Compound & Space group & Method & Result & experiment \\
\hline
Mg$_{14}$HfZn & P$\bar{6}$m2 & DFT-r2SCAN & plasma energy 4.02 eV; RMS Fermi velocity 5.57 ×10⁵ m/s; ρλ 19.1 ×10⁻¹⁶ Ω m²; lowest plasma frequency ω$_p$ 3.22 eV; maximum plasma frequency 4.36 eV; resistivity × MFP along the best axis 16.4 ×10⁻¹⁶ Ω m² & - \\
Zr$_3$Zn$_2$In & P4/mmm & DFT-r2SCAN & 4d orbital population per Zr atom (occupied states) 3.4; DOS-weighted average of E − E$_F$ over occupied Zr 4d states -1.62 eV; 3d orbital population per Zn atom (occupied states) 9.9; DOS-weighted average of E − E$_F$ over occupied Zn 3d states -7.20 eV; 5s orbital population per In atom (occupied states) 1.1; DOS-weighted average of E − E$_F$ over occupied In 5s states -6.23 eV & - \\
FeF$_3$ & P6/mmm & r²SCAN+U & volume 15.6 Å³ per atom & FeF3 (R-3c): volume = 12.98 Å³/atom (diffraction) \\
LiCaWF$_8$ & I$\bar{4}$ & r²SCAN+U & Ca NQCC (absolute value) 1.72 MHz; highest pure quadrupole resonance frequency of calcium 0.368 MHz; principal component of the electric field gradient at the tungsten site 11.2 ×10²¹ V/m²; η of the EFG at W 0.00 & - \\
Ca$_3$BiP & Pnma & r²SCAN+rVV10 & electron effective mass m* 0.39 mₑ & - \\
Na$_5$TlF$_8$ & I$\bar{4}$ & DFT-r2SCAN & electron effective mass in the ab plane 0.78 mₑ; electron effective mass along the c axis 0.93 mₑ & - \\
Sr$_2$Ca(AsO$_4$)$_2$ & R$\bar{3}$m & DFT-r2SCAN & electron effective mass m* 0.44 mₑ & - \\
La$_5$Sn$_2$Bi & I4/mcm & DFT-r2SCAN & bulk modulus K 43 GPa & - \\